{"formula": "tetragonal SnSi6C7", "sg": "I-4m2, no. 119", "xc": "PET-OMAD-S (machine-learned potential)", "volume [Å³/atom]": 11.0}
{"formula": "delafossite CuLaO2", "sg": "R-3m, no. 166", "case": "ε_biax = +2.4% in the (0001) plane, all other strains zero", "xc": "HSE06 hybrid DFT", "lowest optical phonon at the zone centre (negative if imaginary) [cm⁻¹]": 105.9}
{"formula": "CsVS2", "sg": "C2/c", "xc": "vdW-DF-cx", "net magnetic moment [μB/atom]": 0.11}
{"formula": "trigonal ZnCd2Mg3Se6", "sg": "P3m1, no. 156", "case": "constrained to the Mg3Cd2ZnS6 lattice", "xc": "HSE06 hybrid DFT", "calculated smallest direct gap [eV]": 2.450}
{"formula": "cubic LaAl2Ca", "sg": "Fm-3m, no. 225", "xc": "HISS", "lowest optical phonon at the zone centre (negative if imaginary) [cm⁻¹]": 163.1}
{"formula": "tetragonal SnHf2", "sg": "I4/mcm, no. 140", "xc": "r2SCAN meta-GGA", "resistivity from phonons at 300 K (in the basal plane) [μΩ cm]": 53.75, "resistivity from phonons at 300 K (along c) [μΩ cm]": 26.55, "electron-phonon coupling constant λ": 0.518, "electrons' mean free path at 300 K [nm]": 7.419}
{"formula": "scheelite-type ZrGeO4", "case": "-1.6% biaxial strain parallel to (100)", "xc": "DFT-LDA", "volume [Å³/atom]": 10.1, "expt.": "unstrained ZrGeO4 (I41/a): volume = 10.41 Å³/atom (diffraction)"}
{"formula": "Ni2AuGa", "sg": "P4/mmm", "xc": "r2SCAN meta-GGA", "volume [Å³/atom]": 12.9}
{"formula": "trigonal TaSi2C3", "sg": "P3m1, no. 156", "case": "uniaxial strain ∥ [0001]: +2%", "xc": "r2SCAN meta-GGA", "volume [Å³/atom]": 11.8}
{"formula": "orthorhombic ordered Mo0.5W1.5N", "sg": "Pmm2, no. 25", "xc": "HSE06 hybrid DFT", "calculated band gap [eV]": 0.00}
{"formula": "CaGa2B2O7", "sg": "R32", "case": "at 2 GPa", "xc": "DFT (PBEsol)", "calculated band gap [eV]": 4.00}
{"formula": "LaRuGeN", "sg": "P4/nmm", "xc": "TM", "formation energy [eV/atom]": -0.86}
{"formula": "rhombohedral Pd3Si2", "sg": "R-3m, no. 166", "case": "-2.4% biaxial strain parallel to (0001)", "xc": "r2SCAN meta-GGA", "remark": "without LO-TO splitting", "highest zone-center phonon frequency [cm-1]": 392}
{"formula": "rhombohedral OsRbF6", "sg": "R-3, no. 148", "xc": "DFT (PBEsol)", "elastic constant C44 [GPa]": 4.99, "largest spin moment on one atom [μB]": 1.588, "Poisson's ratio (Hill average)": 0.249, "longitudinal speed of sound in a polycrystal [km/s]": 2.063, "transverse speed of sound in a polycrystal [km/s]": 1.193, "elastic Debye temperature [K]": 154.6}
{"formula": "hexagonal ordered PdIn0.5Al0.5", "sg": "P63/mmc, no. 194", "xc": "TPSS", "formation energy [eV/atom]": -0.63}
{"formula": "RuSi", "sg": "P4/nmm", "xc": "r2SCAN meta-GGA", "density of states within about 0.2 eV of the Fermi level [states/eV per atom]": 0.467, "mean Fermi velocity [10⁵ m/s]": 3.782, "shear modulus (Hill average) [GPa]": 85.53, "Young's modulus (Hill average) [GPa]": 226.5, "elastic constant C11 [GPa]": 295.5, "elastic constant C12 [GPa]": 231.5}